Simulation summary

According to DFT-LDA, ordered CuCl₀.₅Br₀.₅ in P2₁3, cubic has a unit-cell parameter a of 6.503 angstrom. At the GGA-PBE level, Se substituting for Sb in CuAu-ordered Ga2SbAs in P-4m2 (1 in 8) shows a unit-cell parameter a of 4.228 angstrom, a cell length c of 5.995 angstrom, a mean dopant-site bond length (CN = 4) of 2.624 angstrom and a ΔV_atom/V_atom of -0.176 %. At the GGA-PBE level, Si(Al) in AgPdAl₂ in Fm3̄m, cubic (12.5% Si-doped) shows a unit-cell parameter a of 6.281 angstrom, a mean dopant-site bond length (CN = 8) of 2.762 angstrom and a ΔV_atom/V_atom of 0.569 %. According to GGA-PBEsol, MgCdZn₂O₄ in P3m1, trigonal has a unit-cell parameter a of 3.311 angstrom, a cell length c of 10.81 angstrom, a calculated density of 5.364 g/cm3, a mean NN distance of 1.989 angstrom and a minimum distance between any two atoms of 1.948 angstrom. At the PBE+D3(BJ) level, As substituting for Te in trigonal Te in P3121 (1 in 27) shows a unit-cell parameter a of 4.390 angstrom, a cell length c of 5.731 angstrom, a mean dopant-site bond length (CN = 2) of 2.710 angstrom and a ΔV_atom/V_atom of -2.104 %. At the GGA-PBEsol level, ordered Hf₀.₅Zr₀.₅O₂ in P2₁/m, monoclinic shows a unit-cell parameter a of 5.153 angstrom, a b-axis lattice constant of 3.574 angstrom, a cell length c of 7.146 angstrom and an angle β between the conventional lattice vectors a and c of 90.01 degrees. At the GGA-PBEsol level, In₂GaP₂Sb in P3m1, trigonal shows a unit-cell parameter a of 4.196 angstrom and a cell length c of 10.40 angstrom. At the GGA-PBE level, CuAlCr₄S₈ in F4̄3m, cubic shows a unit-cell parameter a of 9.969 angstrom. In the lab, it shows a = 9.941 Å (300 K, synchrotron powder XRD). According to GGA-PBE, B substituting for Si (site 3 of 3) in 6H-SiC in P63mc (1 in 24) has a unit-cell parameter a of 3.086 angstrom, a cell length c of 15.16 angstrom, a mean dopant-site bond length (CN = 4) of 1.771 angstrom and a ΔV_atom/V_atom of -1.370 %. According to GGA-PBEsol, Ge(B) in lithium orthothioborate in Pnma, orthorhombic (substituted fraction x = 1/4) has a unit-cell parameter a of 8.006 angstrom, a b-axis lattice constant of 10.08 angstrom, a cell length c of 6.229 angstrom, a mean dopant-site bond length (CN = 3) of 2.242 angstrom and a ΔV_atom/V_atom of 0.986 %. At the r²SCAN level, Hf₃SnO₈ in Immm, orthorhombic shows a unit-cell parameter a of 6.413 angstrom, a b-axis lattice constant of 6.784 angstrom and a cell length c of 6.819 angstrom. At the DFT-LDA level, ordered Mg₀.₃₇₅Zn₀.₆₂₅O in Pm, monoclinic shows a unit-cell parameter a of 5.556 angstrom, a b-axis lattice constant of 3.216 angstrom, a cell length c of 10.20 angstrom and an angle β between the conventional lattice vectors a and c of 90.00 degrees.